According to DFT-HSE06, tetragonal MgCdGe2As4 (space group I-4) has a calculated band gap of 0.80 eV.

At the DFT-r2SCAN level, the (11-20) surface of CdHg2Te3 (space group P3m1) (4.6 Å film) shows an ionization energy of 5.34 eV.

At the HSEsol level, a (11-20) slab of rhombohedral ordered Sn0.25Si0.75 (space group R3m) (H-capped slab of thickness 10.2 Å) shows an ionization energy of 4.95 eV.

According to PET-MAD-S 1.6 (machine-learned potential), a sheet of Sn3GeS4Se4 has an energy of formation of -0.36 eV/atom.

According to DFT-r2SCAN, tetragonal lanthanum copper oxyselenide (LaCuOSe) (space group P4/nmm) has a calculated band gap of 1.87 eV. As measured, it has a band gap of 2.8 eV (direct).

According to DFT-PBE, a neutral hafnium-site vacancy in monoclinic ordered Hf0.5Zr0.5O2 (space group P21) (supercell of 24 atoms) has a net spin moment of the cell of 4 μB and a largest spin moment on one atom of 0.452 μB.

According to DFT (LDA), a (100) slab of monoclinic InGaO3 (t_film = 12.7 Å) has an ionization energy of 6.98 eV.

At the WC level, cubic La4Sn3 (space group I-43d) shows a density of states within about 0.4 eV of the Fermi level of 0.701 states/eV per atom.

According to rev-vdW-DF2, Sb substituting for Te (site 1 of 5) in Mo4S3Te5 (space group P3m1) (1 in 15) has a substitution energy of 0.75 eV.

According to DFT-PBE, monoclinic Ta3SiGe5 (space group C2) has a calculated band gap of 0.00 eV.

According to DFT-PBE, MnP-type CrP (space group Pnma) has a density of states within about 0.2 eV of the Fermi level of 0.827 states/eV per atom.

At the PBE0 level, tetragonal BZO (BaZrO3) (space group I4/mcm) shows a calculated widest gap near the Fermi level of 5.463 eV and a calculated gap between filled and empty levels of 5.463 eV. Experimentally, BaZrO3 (Pm-3m) has a band gap of 4.93 eV (powder, diffuse reflectance).